Computed values

CaCN2 (space group R-3m), +0.75% biaxial strain in the (0001) plane | GGA-PBEsol (remark: without LO-TO splitting) | ω_max(Γ) 2079 cm⁻¹ [expt.: unstrained CaCN2 (R-3m): highest zone-centre phonon = 2031 cm⁻¹ (powder, IR absorption)]
ordered Sn0.25Si0.25Ge0.5 (space group P-4m2) | PET-OMAD-S (machine-learned potential) (remark: without LO-TO splitting) | ω_max(Γ) 357 cm⁻¹
NiAg2Al (space group F-43m) | GGA-PBEsol (remark: without LO-TO splitting) | ω_max(Γ) 233 cm⁻¹
GaAl2As3 (space group I-4m2) | PET-OMAD-S (machine-learned potential) (remark: without LO-TO splitting) | ω_max(Γ) 375 cm⁻¹